When NiIrSi (F-43m) is calculated with OFR2, the mean atomic volume is 13.4 Å^3/atom. When Hg7Cd24PtTe32 (Cmm2) is calculated with r²SCAN+rVV10, the mean atomic volume is 34.4 Å^3/atom. When Pb (Fm-3m) is calculated with r2SCAN meta-GGA, the mean atomic volume is 31.2 Å^3/atom. Experiment gives it a volume of 30.33 Å³/atom (diffraction). We ran r2SCAN meta-GGA on BYF (C2/m) and found that its mean atomic volume is 14.0 Å^3/atom. We ran r2SCAN meta-GGA on Zr21Ta14C35O (R3) (no spin) and found that its mean atomic volume is 12.1 Å^3/atom. We ran r2SCAN meta-GGA on Tm2InTe (Cmcm) and found that its mean atomic volume is 27.3 Å^3/atom. We ran r2SCAN meta-GGA on Pt6CuGa (Fm-3m) and found that its mean atomic volume is 14.7 Å^3/atom. When Ca3Pt2P3 (Cmcm) is calculated with r2SCAN meta-GGA, the mean atomic volume is 20.3 Å^3/atom. When Sr3CaN2I2 (Cm) is calculated with HSE06 hybrid DFT, the mean atomic volume is 25.9 Å^3/atom. We ran HSE06 hybrid DFT on Pb2ZnO5 (Cmcm) and found that its mean atomic volume is 14.4 Å^3/atom. We ran r²SCAN+rVV10 on GaSeCl (Pnnm) and found that its mean atomic volume is 25.0 Å^3/atom. When Sc2In3 (P4/m) is calculated with r2SCAN meta-GGA, the mean atomic volume is 22.6 Å^3/atom. When Ba4CaTi5O15 (Cm) is calculated with r2SCAN meta-GGA, the mean atomic volume is 12.7 Å^3/atom. We ran r²SCAN+rVV10 on Tl2ZrS3 (P21/m) and found that its mean atomic volume is 25.3 Å^3/atom. In the lab, it shows a volume of 25.30 Å³/atom (293 K, diffraction). We ran r2SCAN meta-GGA on Pr3Co2Sn7 (Cmmm) and found that its mean atomic volume is 24.1 Å^3/atom. When ScMn2 (Cmcm) is calculated with r2SCAN meta-GGA, the mean atomic volume is 16.7 Å^3/atom.